DFT results

HfZrTiGeO₈ [I-4, tetragonal] was studied in PET-MAD-S 1.6 (machine-learned potential), where its mean atomic volume equals 10.5 Å3/atom. ordered BaZr₀.₅Ti₀.₅O₃ [Pmm2, orthorhombic] (pressure: 6 GPa) was studied in rigid-ion Morse (force field) (remark: doubtful), where its mean atomic volume equals 13.4 Å3/atom. Within PBE, L10 NiFe [P4/mmm, tetragonal] (pressure: 5 GPa) is found to have a mean atomic volume of 11.1 Å3/atom. Experimentally, NiFe (P4/mmm) at ambient pressure has a volume of 11.49 Å³/atom (diffraction). Within PBEsol, BiScO₃ (bismuth scandate) [R3c, rhombohedral] is found to have a mean atomic volume of 13.5 Å3/atom. As measured, BiScO3 (C2) has a volume of 13.73 Å³/atom (diffraction).